BaPt2Cd7 [P6/mmm] by r2SCAN meta-GGA -> volume 22.7 Å³ per atom
CsMgI3 [I4/mcm] by HSE06 hybrid DFT -> computed band gap 2.57 eV [lab value: CsMgI3 (CsNiCl3 type, P63/mmc): band gap 4.8 eV (approximate value)]
Zn4RbAs3 [P6_3/mmc, hexagonal] by HSE06 hybrid DFT -> computed least direct gap 0.31 eV [lab value: Zn4RbAs3 (P4/mmm): band gap 0.58 eV (polycrystal, Arrhenius fit of intrinsic resistivity above 595 K)]
hexagonal diamond Sn by r2SCAN meta-GGA -> volume 35.4 Å³ per atom [lab value: Sn (I41/amd): volume 27.06 Å³/atom (298 K, diffraction)]
BeCaAs2 [Imm2, orthorhombic] by r2SCAN meta-GGA -> density 4.31 g/cm³, energy above competing phases 19 meV/atom, cohesive energy 3.69 eV/atom
BeCN2 [R3m] by HSE06+D3 -> formation energy -0.41 eV per atom
thortveitite-type Mg2As2O7 by r2SCAN meta-GGA -> shear modulus 56.4 GPa, Young's modulus 146 GPa
LuMgIn [P-62m] by r2SCAN meta-GGA -> formation energy -0.42 eV per atom
AuCuF6 [R-3, rhombohedral] by r2SCAN meta-GGA -> density 5.96 g/cm³, cohesive energy 2.94 eV/atom
LiMnBO3 [Cc] by r2SCAN+U -> volume 10.3 Å³ per atom [lab value: LiMnBO3 (P-6): volume 10.11 Å³/atom (diffraction)]
PdV2Br6 [P-31m] by r2SCAN+U+rVV10 -> exfoliation energy 14.1 meV/Å²
Sn2Cs2Se2S3 [P-43m, cubic] by r2SCAN meta-GGA -> volume 42.7 Å³ per atom